Computed values

FrCrTe2 (space group R-3m); MS2; volume: 32.6 Å³/atom
RbBaAs (space group P-62m); HSE06; volume: 37.5 Å³/atom
CoPd<sub>2</sub> (space group Cmcm, orthorhombic), ferromagnetic alignment; PBEsol; volume: 13.4 Å³/atom
Pt<sub>2</sub>Pd<sub>3</sub>Si<sub>4</sub> (space group P3m1, trigonal), 5 GPa; PBEsol+SOC; volume: 15.3 Å³/atom
BaGd<sub>2</sub>NiO<sub>5</sub> (space group Immm, orthorhombic); rigid-ion Morse (force field); volume: 14.4 Å³/atom; vs measured: volume = 14.07 Å³/atom (diffraction)
InAl<sub>3</sub>PBi<sub>3</sub> (space group Pmm2, orthorhombic); r2SCAN; volume: 30.0 Å³/atom
CuSbS (space group Pmn2<sub>1</sub>, orthorhombic); MACE-MPA-0 (machine-learned potential); volume: 19.7 Å³/atom
ZrTaSTe3 (space group P3m1), +3% biaxial strain in the (0001) plane; r²SCAN+D3(BJ); volume: 27.7 Å³/atom
ZrSn<sub>2</sub>Se<sub>6</sub> (space group P-3m1, trigonal); r²SCAN+D3(BJ); volume: 26.0 Å³/atom
Mn<sub>4</sub>Rh<sub>4</sub>CoIr<sub>3</sub>Si<sub>4</sub> (space group P-43m, cubic); MACE-MPA-0 (machine-learned potential); volume: 13.2 Å³/atom
Ti<sub>5</sub>In (space group Cmmm, orthorhombic), +1.5% uniaxial strain parallel to [010]; PET-MAD-S 1.6 (machine-learned potential); volume: 17.9 Å³/atom
YCo2Al2 (space group I4/mmm); mBEEF; volume: 15.7 Å³/atom
C<sub>2</sub>H<sub>4</sub>O<sub>2</sub>SSe (space group Pc, monoclinic), -1% uniaxial strain parallel to [010]; SevenNet-0+D3(BJ) (machine-learned potential); volume: 11.9 Å³/atom; vs measured: unstrained C2H4O2SSe (Pc): volume = 11.87 Å³/atom (173 K, diffraction)
Ti3Ag (space group Pm-3m); MACE-MPA-0 (machine-learned potential); volume: 17.1 Å³/atom; vs measured: Ti3Ag (P4/mmm): volume = 17.31 Å³/atom (diffraction)
Ba<sub>4</sub>TiRuO<sub>8</sub> (space group Cmmm, orthorhombic); r2SCAN; volume: 15.4 Å³/atom
Al5NAs3Sb (space group Cm); PET-OMat-S (machine-learned potential); volume: 22.4 Å³/atom